Simulation summary

Compound; Space group; System; Theory; Remark; Result; experiment
rhombohedral ordered In0.2Sc0.2Al0.6N; R3m; uniaxial strain ∥ [0001]: -2.4%; HSE12; -; "theoretical smallest direct gap 3.350 eV; energy relative to the unstrained cell 7.690 meV/atom; uniaxial stress, positive in tension -8.397 GPa"; -
wurtzite MgSe; -; biaxially strained by +3.6% in the (11-20) plane, cell otherwise fixed; r2SCAN-L; -; theoretical smallest direct gap 2.792 eV; unstrained MgSe (zinc blende, F-43m): band gap 4.05 eV (300 K)
trigonal Cs6OPo2; P-3m1; -; DD-r2SCANH; -; theoretical smallest direct gap 3.040 eV; -
weberite-type La3TaO7; Cmcm; -; GW (G0W0 from r2SCAN); -; theoretical smallest direct gap 5.406 eV; band gap 4.6 eV (orthorhombic weberite)
cubic ordered Mg0.5Zn0.5KF3; Fm-3m; in the MgZnTl2F6 lattice; vdW-DF3-opt1; -; theoretical smallest direct gap 5.374 eV; -
orthorhombic ordered MgS0.5Se0.25Te0.25; Amm2; -; MS-PBEl; -; theoretical smallest direct gap 2.263 eV; -
monoclinic In2C3N6; C2/m; uniaxial strain ∥ [100]: -3%; DFT-r2SCAN; -; theoretical smallest direct gap 2.069 eV; -
tetragonal Sr3Sc2Ag2O5Se2; I4/mmm; -; DFT-HSE06; -; theoretical smallest direct gap 2.316 eV; band gap 2.4 eV (polycrystal, 295 K, diffuse reflectance)
trigonal Al2BP2As; P3m1; biaxially strained by -1.5% in the (10-10) plane, cell otherwise fixed; GW (G0W0 from r2SCAN); -; theoretical smallest direct gap 2.276 eV; -
rhombohedral SnZnSe2; R3m; pressurized to 4 GPa; r2SCAN0; -; theoretical smallest direct gap 1.633 eV; -
rhombohedral AuIrS2; R-3m; +2% axial strain along [0001] at fixed cross-section; DFT-PBEsol; -; theoretical smallest direct gap 1.231 eV; -
rhombohedral Lu2BiPO6; R3m; -; DFT-r2SCAN; doubtful: two programs disagree under PBEsol; theoretical smallest direct gap 3.275 eV; -
SnGeSi6; Pmm2; +1.5% shear strain between [010] and [001]; DFT-r2SCAN; -; theoretical smallest direct gap 0.502 eV; -
GeSiC2; P-4m2; at 2.5 GPa; DFT (LDA); -; theoretical smallest direct gap 1.832 eV; -
alpha-KrF2; I4/mmm; -; HISS; -; theoretical smallest direct gap 6.536 eV; -
Ga5Al3P8; P3m1; on the lattice of Ga5Al3As8; DFT-HSE06; -; theoretical smallest direct gap 2.004 eV; -